First-principles data

SrSiF (R-3m) was studied in r2SCAN, where its F-site V<sub>zz</sub> equals -0.38 ×10²¹ V/m² and its η<sub>Q</sub>(F) equals 0.00. Within r2SCAN+U, SrCaFe<sub>2</sub>O<sub>5</sub> (Pna2<sub>1</sub>) is found to have a Fe–O nearest-neighbor distance of 1.84 Å, a Ca–O nearest-neighbor distance of 2.32 Å and a Sr–O nearest-neighbor distance of 2.49 Å. Within r2SCAN+rVV10, LaAlTe<sub>3</sub> (Pnma) is found to have a mean La Bader volume of 23.0 Å^3, a mean Al Bader volume of 8.3 Å^3 and a mean Te Bader volume of 39.5 Å^3. Within r2SCAN+rVV10, K3Dy2HoSe6 (C2/m) is found to have an electron effective mass along the a axis of 0.45 m0, a m<sub>e</sub>* along b of 0.45 m0 and a conduction-band effective mass normal to the (001) plane of 0.71 m0. Li<sub>2</sub>PaO<sub>3</sub> (Cmmm) was studied in r2SCAN, where its average electron effective mass equals 0.64 m0. La3Cd2As6 (C2/m) was studied in r2SCAN, where its interband part of Im ε(ω) at a photon energy of 0.5 eV equals 15, its interband part of Im ε(ω) at a photon energy of 0.75 eV equals 6.2, its interband part of Im ε(ω) at a photon energy of 1 eV equals 3.1, its interband part of Im ε(ω) at a photon energy of 1.25 eV equals 8.8, its interband part of Im ε(ω) at a photon energy of 1.5 eV equals 9.5 and its interband part of Im ε(ω) at a photon energy of 2 eV equals 8.7. V<sub>6</sub>CrCo (Pm-3) was studied in r2SCAN, where its magnitude of the Cr quadrupole coupling constant equals 0.538 MHz, its highest Cr NQR frequency equals 0.270 MHz, its Co-site V<sub>zz</sub> equals -0.06 ×10²¹ V/m², its η<sub>Q</sub>(Co) equals 0.88, its magnitude of the Co quadrupole coupling constant equals 0.659 MHz and its highest Co NQR frequency equals 0.130 MHz. In the lab, PdC10N2H10Cl4 (C2/m) shows a volume of 11.72 Å³/atom (298 K, diffraction). Within r2SCAN+rVV10, PdC<sub>10</sub>N<sub>2</sub>H<sub>10</sub>Cl<sub>4</sub> (C2/m) is found to have a V/N of 11.2 Å³/atom.